r2SCAN+rVV10 predicts that H24Li2N8Te2 (P-1) has a bulk elastic modulus of 13 GPa.
G₀W₀@r2SCAN, before the exciton gives wolframite-type MgO4W (P2/c) a calculated G0W0 band gap without excitonic effects of 5.41 eV.
r2SCAN+U predicts that MnO4Ta (P-1) has a bulk elastic modulus of 177 GPa.
DFT (r2SCAN) gives A15 HgTi3 a bulk elastic modulus of 122 GPa.
a photovoltaic cell's simulation (drift-diffusion, with HSE06's gap and AMSET on r2SCAN's bands) predicts that Ag2Ga2S3Se (C2) has an optical-to-electrical conversion efficiency under 405 nm laser irradiation of 44.4 %, a fill factor under 405 nm laser illumination of 87 %, a Jsc/Pin (405 nm laser) of 326 mA/W and a Voc under 405 nm laser irradiation of 1.57 V.
r2SCAN+rVV10 predicts that In3Te (R-3m) has a calculated density of 6.81 g/cm3, a ΔE vs. competing phases of 48 meV atom⁻¹, an E_coh per atom of 2.78 eV per atom and a total density of states (TDOS) at EF of 0.38 per eV per atom.
DFT (r2SCAN) gives the (10-11) La3Mn2O14Sb3 surface (R-3m) (remark: may be polar) a γ_surf of 0.96 J m-2.
In the lab, CaFeOSe (Cmc21) shows an ordered moment of 3.52 μB (for Fe, 5 K, powder neutron diffraction). DFT (r2SCAN) gives CaFeOSe (Cmc21) a maximum local moment m_max of 3.03 μ_B, a saturation magnetisation μ_0M_s of 0.00 T and an energy gain of the FM state over the most stable alternative spin configuration of -122 meV per magnetic atom.
DFT (r2SCAN) gives the (01-12) surface of Sr3ZnTa2O9 (P-3m1) an ionization potential (IP) of 5.86 eV.
r2SCAN+rVV10 predicts that CaPb2Sb2 (R-3m) has an E_form of -0.50 eV per atom.
DFT (r2SCAN) gives Al4C5Ta2 (R-3m) a volume of 11.2 Å3/atom.
DFT (r2SCAN) predicts that Au4GeMg5 (P4/mmm) has an E_form of -0.49 eV per atom.